Simulation summary

[PET-OMat-S (machine-learned potential)] ferrous sulfide (FeS) (P6_3/mmc), at 2 GPa: mean atomic volume = 12.0 Å^3/atom [measured: FeS (P-62c) at ambient pressure: volume 15.09 Å³/atom (diffraction)]
[PET-OMat-S+D3(BJ) (machine-learned potential)] trimagnesium diarsenide (Mg3As2) (Pn-3m), +0.8% biaxial strain in the (001) plane: mean atomic volume = 23.2 Å^3/atom [measured: unstrained Mg3As2 (Pn-3m): volume 22.70 Å³/atom (diffraction)]
[r²SCAN] HfGeSi (Fdd2): mean atomic volume = 16.7 Å^3/atom
[PBEsol] ZrWMo4N6 (P3m1): mean atomic volume = 10.2 Å^3/atom
[LDA] cubic argentous oxide (Pn-3m), at 2 GPa: mean atomic volume = 16.4 Å^3/atom [measured: Ag2O (Pn-3m) at ambient pressure: volume 17.50 Å³/atom (diffraction)]
[PBE] SnSrZr2O6 (Amm2): mean atomic volume = 14.8 Å^3/atom
[CHGNet 0.3.0+D3(BJ) (machine-learned potential)] GeSiO4 (Pc), +0.5% uniaxial strain along [010]: mean atomic volume = 14.4 Å^3/atom
[GFN1-xTB (tight binding)] Ge5Si7 (P3m1): mean atomic volume = 22.9 Å^3/atom
[PET-OMat-S (machine-learned potential)] LaMn2Si2 (I4/mmm), -1.5% biaxial strain in the (001) plane: mean atomic volume = 16.8 Å^3/atom [measured: unstrained LaMn2Si2 (I4/mmm): volume 18.03 Å³/atom (diffraction)]
[PBEsol] Cs2RbCl3 (I4/mmm): mean atomic volume = 39.2 Å^3/atom
[rev-vdW-DF2] Ge3Br2I4 (P-3m1), +2% biaxial strain in the (0001) plane: mean atomic volume = 34.6 Å^3/atom
[SevenNet-l3i5 (machine-learned potential)] GaAlAs2 (P3m1), at 0.5 GPa: mean atomic volume = 23.5 Å^3/atom
[EAM (force field)] Co2PtNi (C2/m), +3.6% biaxial strain in the (001) plane: mean atomic volume = 11.9 Å^3/atom
[PBEsol] Mo4GaSe4S4 (Cm), -1.5% uniaxial strain along [001]: mean atomic volume = 18.3 Å^3/atom
[Tersoff (force field)] 15R-carborundum (R3m), -0.75% biaxial strain in the (0001) plane: mean atomic volume = 10.2 Å^3/atom [measured: unstrained SiC (P3m1): volume 10.34 Å³/atom (diffraction)]
[PBE] anatase TiO2 (I41/amd), -0.8% biaxial strain in the (100) plane: mean atomic volume = 11.6 Å^3/atom [measured: unstrained TiO2 (I41/amd): volume 11.35 Å³/atom (298 K, diffraction)]
[PET-OMat-S (machine-learned potential)] Sn4S7Se (R3m), -1.2% uniaxial strain along [11-20]: mean atomic volume = 24.5 Å^3/atom
[PBE] KLaTi2O6 (Amm2): mean atomic volume = 12.3 Å^3/atom
[PET-MAD-S 1.6 (machine-learned potential)] CdInAlO4 (R3m): mean atomic volume = 12.2 Å^3/atom
[PBEsol] orthorhombic perovskite barium plumbate, started as C2/m: mean atomic volume = 15.8 Å^3/atom [measured: volume 15.44 Å³/atom (diffraction)]
[GFN1-xTB (tight binding)] GeSi5N8 (Pm), +1% biaxial strain in the (001) plane: mean atomic volume = 11.7 Å^3/atom
[rigid-ion Morse (force field)] lithium metaaluminate (LiAlO2) (P3m1): mean atomic volume = 9.7 Å^3/atom [measured: LiAlO2 (P41212): volume 10.52 Å³/atom (diffraction)]
[PET-OMat-S (machine-learned potential)] K2AgSbBr6 (Fm-3m): mean atomic volume = 35.6 Å^3/atom
[revPBE] AgZrS2 (R3m): mean atomic volume = 20.2 Å^3/atom
[PBE] ZrTi3S8 (C222), -1.5% biaxial strain in the (001) plane: mean atomic volume = 20.9 Å^3/atom
[rev-vdW-DF2] selane (H2Se) (P4_2nm): mean atomic volume = 16.6 Å^3/atom
[PBEsol] Li3LaBi2 (P-3m1), -1% biaxial strain in the (0001) plane: mean atomic volume = 23.3 Å^3/atom [measured: unstrained Li3LaBi2 (P-3m1): volume 24.06 Å³/atom (200 K, diffraction)]
[Stillinger-Weber (force field)] Cd4TeSSe2 (P3m1): mean atomic volume = 28.4 Å^3/atom
[rigid-ion Morse (force field)] Li8SiGeO8 (Amm2): mean atomic volume = 9.5 Å^3/atom
[AM05] hafnium zirconate (HfZrO4) (I-4m2): mean atomic volume = 14.1 Å^3/atom
[PET-OMat-S (machine-learned potential)] Pt2GeSi (Pmn2_1), +0.75% uniaxial strain along [010]: mean atomic volume = 16.1 Å^3/atom
[PBE] Au2I3 (R-3c): mean atomic volume = 33.4 Å^3/atom